Computed values

## CrB-type ZrPt
r²SCAN results
calculated band gap: 0.00 eV
observed: band gap 0 eV (a metal, no gap)

## ZnInAlTe<sub>4</sub> (I-4)
r2SCAN+rVV10 results
bulk over shear modulus: 1.75
longitudinal sound speed: 3.35 km/s
transverse sound speed: 1.91 km/s
mean sound speed: 2.12 km/s
Debye temperature: 198 K
minimum lattice thermal conductivity: 0.39 W/(m K)

## LaZn<sub>2</sub>AlGe (P4/nmm)
r²SCAN results
interband ε2 (3 eV): 20
interband ε2 (5 eV): 9.3

## Sr<sub>4</sub>Ga<sub>3</sub>Ge (Pmm2)
r²SCAN results
remark: metallic, and in good metals electrons carry most of the heat
bulk over shear modulus: 1.54
longitudinal sound speed: 3.86 km/s
transverse sound speed: 2.28 km/s
mean sound speed: 2.53 km/s
Debye temperature: 240 K
minimum lattice thermal conductivity: 0.48 W/(m K)

## NbSeBr (R3m)
r²SCAN results
mean electron mass: 4.60 m_e

## Sc<sub>3</sub>WO<sub>7</sub> (C222<sub>1</sub>)
HSE06 results
calculated least direct gap: 1.65 eV

## Sr<sub>2</sub>MgPt<sub>3</sub>Al<sub>4</sub> (P-4m2)
r²SCAN results
interband ε2 (0.5 eV): 67
interband ε2 (0.75 eV): 40
interband ε2 (1 eV): 37
interband ε2 (1.25 eV): 29
interband ε2 (1.5 eV): 18
interband ε2 (2 eV): 12

## BaCa2F6 (C2/m)
r²SCAN results
distance to the next valence band: 0.05 eV

## Sc<sub>2</sub>Si (P4/nmm)
r²SCAN results
unscreened plasma energy of free electrons: 2.29 eV
lowest plasmon: 15.09 eV
sunlight absorbed by an opaque piece: 51 %
daylight through a 10 nm film: 22 %
width of hyperbolic range: 0.00 eV
mean interband ε2 from 800 to 2500 nm: 19

## K<sub>3</sub>MnSc<sub>3</sub>Se<sub>8</sub> (R-3m)
r2SCAN+rVV10 results
nearest neighbours (Mn–Se): 2.57 Å
nearest neighbours (Sc–Se): 2.70 Å
nearest neighbours (K–Se): 3.22 Å

## K<sub>8</sub>Na<sub>3</sub>Tl<sub>13</sub> (R-3m)
HSE06 results
calculated band gap: 0.00 eV
observed: band gap 0 eV (metallic, no gap)

## Li<sub>2</sub>Pd(OH)<sub>6</sub> (P-3)
r2SCAN+rVV10 results
energy above hull: 0.0 meV/atom
cohesive energy: 3.82 eV/atom
density: 3.43 g/cm³

## CoFeGe2O6 (#15)
r2SCAN+U results
Neel temperature: 26 K
mean field temperature: 47 K
Curie Weiss temperature: 17 K
magnon bandwidth: 12 meV
fastest magnon speed: 1.4 km/s

## C4H12Cu3N20 (P-1)
r2SCAN+rVV10 shifted to the HSE06 gap results
refractive index at 589 nm (at 28° from b): 1.78
refractive index at 589 nm (at 34° from a): 2.00
refractive index at 589 nm (at 57° from a): 2.32

## Bi2MoO6 (Pca21)
HSE06 results
calculated least direct gap: 3.24 eV
calculated band gap with spin-orbit coupling: 3.20 eV
calculated least direct gap with spin-orbit coupling: 3.23 eV
observed: band gap 2.7 eV (approximate value)

## Au<sub>2</sub>Bi (Fd-3m)
r²SCAN results
electrons per atom (filled shells, Au 5d): 9.7
band centre from the Fermi level (filled shells, Au 5d): -4.33 eV
electrons per atom (filled shells, Bi 6s): 2.0
band centre from the Fermi level (filled shells, Bi 6s): -10.91 eV
electrons per atom (filled shells, Bi 6p): 3.1
band centre from the Fermi level (filled shells, Bi 6p): -3.33 eV

## Fr<sub>4</sub>TlBr<sub>5</sub> (I4)
r2SCAN+rVV10 results
nearest neighbours (Tl–Br): 3.12 Å
nearest neighbours (Fr–Br): 3.60 Å

## Mg<sub>2</sub>NbPt<sub>3</sub>Sb<sub>3</sub> (Cc)
r2SCAN shifted to the HSE06 gap results
refractive index at long wavelengths: 4.40
electronic permittivity: 19.3
refractive index at 589 nm: 4.53
birefringence at long wavelengths: 0.095
birefringence at 589 nm: 0.346
onset of direct absorption at 1 per μm: 0.85 eV

## BaSr2PbS4 (Imma)
r2SCAN+rVV10 results
hole mass (along a): 0.70 m_e
hole mass (along b): 0.93 m_e
hole mass (along c): 7.3 m_e

## W<sub>2</sub>Rh<sub>3</sub>B<sub>5</sub> (Imm2)
r²SCAN results
volume: 10.5 Å³/atom

## Sc2Ti4Sn3N3 (C2/c)
r²SCAN results
field gradient Vzz (Sc): 1.14 ×10²¹ V/m²
field gradient's asymmetry (Sc): 0.24
quadrupole coupling size (Sc): 6.05 MHz
highest NQR line (Sc): 1.29 MHz

## Ca<sub>3</sub>Pd<sub>4</sub>Al<sub>7</sub> (C2/m)
r²SCAN results
elastic constant (C46): 1.2 GPa

## Ti3Ag (P4/nmm)
r²SCAN results
interband ε2 (3 eV): 13
interband ε2 (5 eV): 5.6

## Sr5OS4 (I4)
r2SCAN+rVV10 results
mean electron mass: 0.50 m_e

## NaBi<sub>2</sub>RhO<sub>6</sub> (R3)
r²SCAN results
electron density of states mass: 3.8 m_e
effective density of conduction states at 300 K: 1.9e+20 per cm³
distance to the next conduction band: 1.85 eV
hole mass: 1.6 m_e
hole density of states mass: 7.9 m_e
effective density of valence states at 300 K: 5.5e+20 per cm³

## N6Pm2PuSr3 (#12)
HSE06 results
remark: 4f levels left out
calculated least direct gap: 1.54 eV

## HfNb<sub>2</sub>Mn<sub>3</sub> (P4/mmm)
r²SCAN results
states at Fermi level with spin-orbit coupling: 0.63 per eV per atom
cohesive energy with spin-orbit coupling: 4.73 eV/atom

## Tl3LaPu2Te6 (C2/m)
r2SCAN+rVV10 results
electrons per atom (filled shells, Pu 6d): 2.1
electrons per atom (filled shells, Pu 5f): 5.3
band centre from the valence band top (filled shells, Pu 5f): -0.78 eV
electrons per atom (filled shells, Te 5s): 1.6
band centre from the valence band top (filled shells, Te 5s): -10.47 eV
electrons per atom (filled shells, Te 5p): 4.4

## Ag<sub>5</sub>SnSe<sub>6</sub> (C2/m)
r²SCAN results
mean Bader charge (Ag): 0.42 e
mean Bader charge (Sn): 1.31 e
mean Bader charge (Se): -0.57 e

## Sc<sub>2</sub>NiGe (P2<sub>1</sub>/m)
r²SCAN results
shear modulus: 56.2 GPa
Young's modulus: 142 GPa
Poisson ratio: 0.26
density: 5.15 g/cm³
hydrostatic bulk modulus: 99.1 GPa
universal anisotropy index: 0.85

## BaNi<sub>2</sub>Si<sub>2</sub> (I4/mmm)
r²SCAN results
energy of formation: -0.52 eV/atom

## NaTi<sub>2</sub>O<sub>2</sub>(AsO<sub>4</sub>) (C2/c)
r²SCAN results
energy of formation: -2.58 eV/atom